DFT results

* VSb3Se8 (space group R-3m), ultrathin sheet, 2-layer: r2SCAN+D3(BJ) vacuum work function 5.61 eV
* Fe2Co4CGe2(101) (space group I4/mmm), film thickness 4.1 Å: PET-OMat-S (machine-learned potential) surface energy per unit area 1.50 J/m^2
* AgAuPdSn (space group P3m1), (11-20) surface, 9.2 Å film: DFT-PBEsol surface energy per unit area 0.77 J/m^2
* Sn5S6(110) (space group C2/m), film thickness 11.8 Å: DFT-HSE06 (remark: doubtful: the cells may differ in a second way, such as a distortion that only some of them made, so their differences needn't come from the stated change) VBM depth below vacuum 5.49 eV
* Cs2AgPbBr3Cl3 (space group Fmm2): rev-vdW-DF2 (remark: doubtful: it includes the strain energy of another functional's geometry) enthalpy of formation -1.40 eV/atom
* CdSnAsSb (space group I2_12_12_1), neutral Sb_i, vs. pure elements, 32 atoms/cell: DFT-r2SCAN formation energy 2.80 eV
* Hf4SbAsP2(11-20) (space group P-6m2), film thickness 9.3 Å: DFT-PBEsol density of states within about 0.2 eV of the Fermi energy 0.465 states/eV per atom
* Pt2Ni3Al5 (space group P4/mmm), neutral Pt_Al (site 3 of 3), 40-site supercell: DFT-PBEsol density of states within about 0.4 eV of the Fermi energy 0.441 states/eV per atom
* gamma-GaSe, Mo_Se (site 2 of 2), substitution level 1/14: B1WC (remark: doubtful) calculated widest gap in the density of states around EF 0.900 eV, calculated occupied-unoccupied gap 0.900 eV; vs measured: undoped GaSe (R3m): band gap = 2.0 eV
* YPdSn (space group P31m), Ni_Pd (next to 6 Sn and 3 Y), substitution level 1/9: rev-vdW-DF2 density of states within about 0.4 eV of the Fermi energy 0.421 states/eV per atom
* T2-phase Ta5B2Ge, Al_B, with 25% aluminum: DFT-r2SCAN a-axis length 6.367 angstrom, lattice parameter c 11.70 angstrom, average distance from the impurity site to its closest neighbour 2.244 angstrom, atomic volume change ΔΩ/Ω0 4.660 %
* Ta5Re6Si (space group Cmmm): PET-MAD-S 1.6 (machine-learned potential) atomic volume 15.7 A^3/atom
* CaNb2O6(010) (space group C2/m), film thickness 7.6 Å: HSE12s (remark: doubtful: it includes the strain energy of another functional's geometry) surface energy per unit area 0.92 J/m^2
* RhAsTe, (001) film, about 12 Å thick, with Sb for the outermost As: DFT-r2SCAN CBM depth below vacuum 4.61 eV
* Ba2ScPd4Sb3 (space group C222), Sr_Ba, substitution level 1/6: OFR2 (remark: doubtful: it includes the strain energy of another functional's geometry) ΔE_sub 0.05 eV
* C11b Ti2Pd, Fe_Pd, substitution level 1/9: AM05 density of states within about 0.4 eV of the Fermi energy 0.820 states/eV per atom